Simulation summary

At the LDA level, cubic UAs (uranium arsenide) (Pm-3m) shows a magnetization M of 1.17 μB per atom.
At the r²SCAN level, rhombohedral HfY2MgO6 (R-3) shows an elastic Debye temperature θ_D of 483.2 K.
According to r2SCAN-L, rhombohedral Al5In2Sb6As (R3m) ((0001)-plane biaxial strain: -3%) has a volume of 28.8 Å³/atom.
At the mBEEF level, CdPbCl6 (R-3) shows an electron effective mass of 0.65 m_0.
According to HSE06, rhombohedral AlBiO3 (R3c) ((10-10)-plane biaxial strain: +1%) has a calculated lowest direct band-gap energy E_dir of 4.164 eV, an orientationally averaged effective hole mass (harmonic average) of 1.953 m_0, a strain energy per atom of 1.208 meV per atom and an average in-plane stress (σ_xx + σ_yy)/2 (tensile > 0) of 2.094 GPa.
At the r2SCAN+D3(BJ) level, monoclinic C28H20N2O2S2 (P21/c) shows a frequency of the lowest Γ-point optical mode (negative values denote imaginary frequencies) of 30.04 1/cm.
According to r2SCAN+rVV10, orthorhombic NiAl3 (nickel trialuminide) (Pmmm) ((010)-plane biaxial strain: -2.4%) has an electronic density of states near the Fermi level (within about 0.2 eV) of 0.399 states/eV per atom and a ⟨v_F⟩ of 7.375 10⁵ m/s.
According to WC, monoclinic Al6GaInAs8 (Cm) has a calculated E_g of 1.02 eV.
According to PBEsol, orthorhombic Ti3Se (Cmcm) has a bulk modulus of 139 GPa.
At the LDA level, hexagonal PbHOBr (P63mc) shows a calculated lowest direct band-gap energy E_dir of 2.843 eV.
At the rev-vdW-DF2 level, tetragonal Au2Cr (I4/mmm) shows a magnetization M of 0.00 μB per atom.
According to DD-r2SCANH, triclinic C7H6ClNO2 (P-1) (at a pressure of 4.5 GPa) has a calculated E_g of 5.66 eV.
According to HSE06, SnAu2SbBi2 (Cm) (at 1 GPa) has a volume of 27.3 Å³/atom.
At the MACE-MPA-0 (machine-learned potential) level, tetragonal GaCo4Ru3 (P4/mmm) shows a G_H of 102.5 GPa, a polycrystalline Young's modulus (Hill) of 265.2 GPa, an elastic stiffness constant C11 of 329.9 GPa, an elastic stiffness constant C12 of 164.0 GPa, an elastic stiffness constant C13 of 164.6 GPa and an elastic stiffness constant C33 of 288.6 GPa.
Measurements on CoB (Pnma) find a volume of 7.86 Å³/atom (diffraction). According to MACE-MPA-0 (machine-learned potential), tetragonal CoB (cobalt monoboride) (I41/amd) has a volume of 7.9 Å³/atom.
At the MACE-MPA-0 (machine-learned potential) level, trigonal Al2Ga4As3Sb3 (P3m1) ((0001)-plane biaxial strain: +1.5%) shows a volume of 27.2 Å³/atom.